DFT results

compound	space group	system	functional	theoretical band-gap energy [eV]	lab value
MoTa3	Immm	under an applied pressure of 8 GPa	HSE	0.00	-
TaCo4Al5	P4/mmm	-	mBEEF	0.00	-
Mg2In2Se5	P-3m1	-	HSE06+D3(BJ)	1.51	-
BaPt2Zn4	I4/mmm	-	SCAN	0.00	-
Ta4FeCo	I422	-	AM05	0.00	-
Sr2Ni3AuZn4	Amm2	-	HSE	0.00	-
Mn2CSb	P63/mmc	with the lattice vectors of Nb2CSb	PBEsol+DMFT	0.00	-
Sr2CdO3	Immm	-	PBEsol+U	0.73	-
ordered In0.5Al0.5P	P-4m2	-	HISS+SOC	2.40	In0.5Al0.5P (zincblende random alloy, F-43m): smallest direct gap 2.6 eV (film, low-temperature optical absorption)
BaWF6	Fm-3m	uniaxially strained by +1% along [001]	r²SCAN	0.00	-
LaCu2Si	R-3m	-	HISS	0.00	-
Rb2H2SSe	Pm	-	GGA-PBEsol	2.75	-